Computed values

L21 SnPd2Mn; PET-OMat-S (machine-learned potential); volume: 16.6 Å³/atom; vs experimental value: volume = 16.25 Å³/atom (diffraction)
VSrF6 (R-3m), AFM stacking of FM (10-11) layers; TASK; net magnetic moment: 0.00 μB/atom
Ca4Ni4Pb (C2/m); HISS; volume: 21.8 Å³/atom
CaAg2Cl4 (C2/m); DFT-r2SCAN; volume: 25.9 Å³/atom
Ag2POF5 (Imm2); SevenNet-0+D3(BJ) (machine-learned potential); volume: 16.1 Å³/atom
VSe5 (Cmcm), no spin; r2SCAN+D3(BJ) (remark: doubtful); density of states within about 0.4 eV of the Fermi level: 0.439 states/eV per atom
SrO2 (I4/mmm), at 12 GPa; DFT (LDA); mean electron effective mass: 0.53 m_e
ZnPd5 (P4/mmm); vdW-DF3-opt1; density of states within about 0.2 eV of the Fermi level: 1.439 states/eV per atom